DFT results

Compound & Symmetry & System & measured & Theory & Calculated lowest direct band-gap energy E$_{dir}$ [eV] \\
\hline
InGaAlAs3 & - & (100) film, about 8 Å thick ({100} on the underlying tetragonal axes), with P for the outermost As & - & PW91 & 1.142 \\
vacancy-ordered double perovskite Cl$_{6}$PdRb$_{2}$ & - & (111) face, 22.8 Å thick layer & - & HSEsol & 2.415 \\
GeO$_{4}$Si & P$\bar{4}$2$_{1}$m, tetragonal & (100) face, 4.4 Å thick layer & - & HSE06@PBE & 5.659 \\
GeSi3O8 & Immm & (001) surface, 9.1 Å film & - & HSE06@PBE & 4.171 \\
HfO$_{4}$Zr & - & thin film exposing the (010) face, ~7 Å thick ({100} of the parent tetragonal lattice), outermost O replaced by Se & - & GGA-PBEsol & 0.273 \\
LiAsSe2 & C2/m & (110) surface, 5.4 Å film & bulk LiAsSe2 (Cc): band gap = 1.11 eV (powder) & HSE06@PBE & 0.652 \\
SnZnSSe & R3m & sheet, 1 layer & - & rev-vdW-DF2 & 2.047 \\
In$_{2}$SSe & R3m, rhombohedral & - & - & PBE+D3(BJ) & 0.501 \\